Simulation summary

Crystal; Symmetry; Case; Theory; Remark; Result; measured
SnS2; -; sheet; PBE+D3(BJ); -; lowest q = 0 optical phonon frequency ν_opt (minus sign if imaginary) 192.8 1/cm; -
Al2SbBr; P-6m2; -; rev-vdW-DF2; -; N(E) within ~0.2 eV of EF 0.224 states/eV per atom; -
LiZn2Al2; P4/nmm; -; PET-OMAD-S (machine-learned potential); without LO-TO splitting; ω_max(Γ) 351 1/cm; -
Ru3Co3Ni; R3m; +3% uniaxial strain along [0001], other dimensions held; PBEsol; -; magnetic moment 0.70 μ_B/atom; -
Al7CCl12; R-3; -; PBE; -; volume 22.1 Å³ per atom; -
Ni3PdGeSi3; Pm; -; PBEsol; -; N(E) within ~0.2 eV of EF 0.278 states/eV per atom; -
VN; P6_3/mmc; +1% biaxial (0001) strain at constant perpendicular cell length; GFN1-xTB (tight binding); -; "E(ε) − E(0) 3.242 meV per atom; mean in-plane stress (negative in compression) 3.385 GPa"; -
TiWPtCu; P4mm; -; PET-OMat-S (machine-learned potential); -; volume 14.9 Å³ per atom; -
CrMoN2; P-3m1; ordered, space group P-3m1, 62% unlike pairs; PBEsol; doubtful: the cells may differ in a second way, such as a distortion that only some of them made, so their differences needn't come from the stated change; volume 8.9 Å³ per atom; -
ZnGeN2; P-6m2; keeping the ZnSiN2 lattice; vdW-DF-cx; -; "N(E) within ~0.2 eV of EF 0.269 states/eV per atom; average Fermi velocity 4.309 10⁵ m/s"; -
CsCl-type FeCo; -; -; WC; -; "N(E) within ~0.2 eV of EF 0.685 states/eV per atom; average Fermi velocity 3.552 10⁵ m/s; electron spin polarization in an energy window around EF -58.30 %; maximum atom-resolved spin moment 2.759 Bohr magnetons"; ordered moment = 2.8 μB (for Fe, ordered alloy, approximate, neutron diffraction and magnetization)
ordered TiSi0.5Ge0.5; C2/m; +2% isotropic strain within the (001) plane; PBEsol; -; volume 15.2 Å³ per atom; -
TiNbN2; P4/mmm; -; CHGNet 0.3.0 (machine-learned potential); -; volume 10.3 Å³ per atom; -
Fe3PtNi8; Pmmm; -; MACE-MPA-0 (machine-learned potential); -; E_f -0.11 eV per atom; -
InCuO; Cmme; -; PBE; -; E_f -0.44 eV per atom; -
MnNi; Amm2; +3% uniaxial strain along [010]; PBEsol; -; magnetic moment 0.00 μ_B/atom; -
3R-MoS2; R3m; -; GW (G0W0 from PBE); -; theoretical band gap 1.14 eV; -
Na3CuO2; Ibam; -2.4% isotropic strain within the (001) plane; PET-OMat-S (machine-learned potential); -; "E(ε) − E(0) 6.159 meV per atom; mean in-plane stress (negative in compression) -3.060 GPa"; -
TaAsCl; R3m; -; r²SCAN; -; "N(E) within ~0.2 eV of EF 0.472 states/eV per atom; average Fermi velocity 4.071 10⁵ m/s"; -
NbCoCu; Imma; -1.2% uniaxial strain along [001]; PBEsol; -; "N(E) within ~0.2 eV of EF 1.283 states/eV per atom; electron spin polarization in an energy window around EF 5.40 %; maximum atom-resolved spin moment 0.225 Bohr magnetons; E(ε) − E(0) 1.042 meV per atom; uniaxial tensile stress (negative in compression) -2.277 GPa"; -
MgO; R-3m; -; PBE; -; volume 9.7 Å³ per atom; MgO (Fm-3m): volume = 9.34 Å³/atom (296 K, diffraction)
InBP2; R3m; -; PBEsol+D3(BJ); -; E_f 0.15 eV per atom; -
ordered Sc0.875In0.125N; P2/m; -3.6% axial strain along [001] at fixed cross-section; PET-OMAD-S (machine-learned potential); -; "E(ε) − E(0) 19.09 meV per atom; uniaxial tensile stress (negative in compression) -15.24 GPa"; -
TiSnSe4; -; sheet; PBEsol; -; "a-axis lattice constant 3.578 Å; unit-cell edge length b 6.537 Å; average nearest-neighbor distance 2.581 Å; vertical height h between the lowest and highest atoms 3.143 Å; minimum first-shell coordination distance d_min of Se 2.559 Å; maximum first-shell Se–neighbour separation r_max 2.736 Å"; -